First-principles data

Task: estimate the WC result for N2TaZr (No. 174).
Answer: density of states within about 0.4 eV of the Fermi level 0.361 states/eV per atom

Task: estimate the DFT-PBEsol result for ordered Hf0.5Ti0.5N (No. 123).
Answer: density of states within about 0.4 eV of the Fermi level 0.377 states/eV per atom

Q: What does DFT-PBE give for L10 AuNi (FM ordering) (remark: doubtful)?
A: The density of states within about 0.4 eV of the Fermi level is 1.130 states/eV per atom and the spin polarisation near the Fermi level is -41.75 %.

Task: estimate the DFT-PBEsol result for NbO8Ru2W (No. 10).
Answer: density of states within about 0.4 eV of the Fermi level 0.582 states/eV per atom

Q: What does DFT-PBEsol give for Al8Fe4Zr (No. 139) (opposite spins on successive (110) layers)?
A: The density of states within about 0.4 eV of the Fermi level is 0.546 states/eV per atom, the largest spin moment on one atom is 1.260 μB and the energy relative to the ferromagnetic start is 3.80 meV per Fe atom.

Task: estimate the DFT-PBEsol result for O5TaV (No. 65) (at 3 GPa).
Answer: density of states within about 0.4 eV of the Fermi level 0.138 states/eV per atom

Q: What does DFT-PBEsol give for Mn3OPt (No. 115) (-0.8% uniaxial strain parallel to [110])?
A: The density of states within about 0.4 eV of the Fermi level is 0.938 states/eV per atom, the largest spin moment on one atom is 2.723 μB, the energy relative to the unstrained cell is 0.475 meV/atom and the uniaxial stress, positive in tension is -1.528 GPa.

Task: estimate the PBE+rVV10L result for δ-MoN (No. 186).
Answer: density of states within about 0.4 eV of the Fermi level 0.407 states/eV per atom

Task: estimate the DFT-PBEsol result for ordered Hf0.125Zr0.875N (No. 12) (biaxially strained by -2.25% in the (001) plane).
Answer: density of states within about 0.4 eV of the Fermi level 0.303 states/eV per atom, energy relative to the unstrained cell 18.27 meV/atom and mean in-plane stress, positive in tension -11.44 GPa

Q: What does DFT-PBE give for C5Si11 (Pm)?
A: The density of states within about 0.4 eV of the Fermi level is 0.239 states/eV per atom.

Q: What does DFT-PBEsol give for face-centered cubic Ni (FM ordering)?
A: The density of states within about 0.4 eV of the Fermi level is 1.509 states/eV per atom, the spin polarisation near the Fermi level is -66.25 %, the largest spin moment on one atom is 0.680 μB, the Drude plasma energy (mean over directions) is 7.285 eV and the resistivity times mean free path, ρλ (mean over directions) is 3.917 10⁻¹⁶ Ω m².
Experiment gives Ni (Fm-3m) a plasma energy of 4.88 eV (Drude fit by eye to infrared optical constants) and a product of resistivity and mean free path of 18.3 10⁻¹⁶ Ω m² (film, 295 K, by Fuchs' model, Fuchs-Sondheimer fit of resistivity against thickness). Experiment gives Ni (fcc, Fm-3m) an ordered moment of 0.6 μB (for Ni, 0 K, neutron diffraction).

Task: estimate the r²SCAN+rVV10 result for MoSe3TeTi (No. 11) (-0.5% uniaxial strain parallel to [100]).
Answer: density of states within about 0.4 eV of the Fermi level 0.285 states/eV per atom